DFT results

Compound & Space group & Case & Functional & Atomic volume [A^3/atom] & experimental value \\
\hline
WRu4NiAl2 & R-3m & - & r²SCAN+rVV10 & 13.3 & - \\
PbZrO3 & Amm2 & -1.5% uniaxial strain along [001] & PBEsol & 14.4 & unstrained PbZrO3 (Amm2): volume 14.36 Å³/atom (diffraction) \\